Computed values

crystal; symmetry; case; functional; result; expt.
CuSc₃O₅; Pbam; -; r2SCAN+U; mass per unit volume 4.54 g/cm3; -
LiNbWO₆; R3; -; DFT (r2SCAN); theoretical smallest direct band-gap energy Eg,dir 3.39 eV; -
Si₃C; P-4m2; -; DFT (r2SCAN); "mass per unit volume 2.72 g/cm3; ΔE vs. competing phases 412 meV per atom; cohesive energy per atom 5.14 eV per atom; total density of states (TDOS) at EF 0.07 per eV per atom"; -
LaCd₂ZnP₃; Cmcm; -; r2SCAN+rVV10; net magnetization 0.0 μB/atom; -
In₆MoO₁₂; R-3; -; DFT (r2SCAN); "phononic thermal conductivity κph parallel to the crystallographic a axis at room temperature from the BTE at the r2SCAN level 7.27 W/mK; b-axis lattice thermal conductivity at room temperature from the Boltzmann transport equation with r2SCAN 7.27 W/mK; lattice thermal conductivity along [001] at room temperature obtained by solving the BTE with r2SCAN force constants 6.72 W/mK; phonon MFP at 50% of cumulative κL at room temperature from the Boltzmann transport equation with r2SCAN 65.4 nm; directionally averaged lattice thermal conductivity κl at room temperature for a monoisotopic composition (Peierls–Boltzmann equation, r2SCAN) 7.10 W/mK; four-phonon scattering fraction for heat-carrying modes at room temperature from the Boltzmann transport equation with r2SCAN 4.0 %"; -
CaBe₂O₃; P-62m; -; hybrid DFT (HSE06); net magnetization 0.0 μB/atom; -
AlB2-type gadolinium diboride; -; -; DFT (r2SCAN); net magnetization 2.5 μB/atom; -
lithium triniobate; P2₁/c; -; hybrid DFT (HSE06); "theoretical smallest direct band-gap energy Eg,dir 4.78 eV; theoretical band gap with SOC 4.73 eV; mass per unit volume 5.00 g/cm3; ΔE vs. competing phases -2 meV per atom"; band gap = 3.89 eV (powder, optical absorption edge)
HgTaS2; R-3m; -; r2SCAN+rVV10; "elastic shear modulus 20 GPa; Young's modulus (Y) 52 GPa"; -
Be₂InGa₃Sn₂As₈; P-4; donors: 5, acceptors: 5, bias: 0.3; Kwant, on bands from HSE06 with spin-orbit coupling; "reverse tunneling current at VR = 0.3 V 4.6 log₁₀ of A/cm²; tunnelling resistance at zero bias -4.5 log₁₀ of Ω cm²; forward peak current density of the tunnel junction 2.9 log₁₀ of A/cm²"; -
L12 zirconium trialuminide; Pm-3m; -; DFT (r2SCAN); bulk modulus K 111 GPa; -
Pt₂TiO₆; P4₂/mnm; temperature: 300; hybrid DFT (HSE06); phonon thermal conductivity along c at room temperature from Boltzmann transport calculations with the HSE06 hybrid functional 40.48 W/mK; -
molybdic anhydride; I23; -; r2SCAN+U; "mass per unit volume 4.47 g/cm3; ΔE vs. competing phases -35 meV per atom"; MoO3 (molybdite, Pnma): density = 4.72 g/cm³
LiAl₃O₄(OH)₂; R3m; -; DFT (r2SCAN); "elastic shear modulus 85 GPa; Young's modulus (Y) 216 GPa"; -
Na₂S₇; Pbcn; -; hybrid DFT (HSE06); "theoretical smallest direct band-gap energy Eg,dir 2.33 eV; mass per unit volume 1.81 g/cm3; ΔE vs. competing phases 18 meV per atom"; -
Y₇Ta₃O₁₈; P-1; -; r2SCANh, of the electrons alone, at long wavelengths; "Δn 0.030; RI 2.052"; -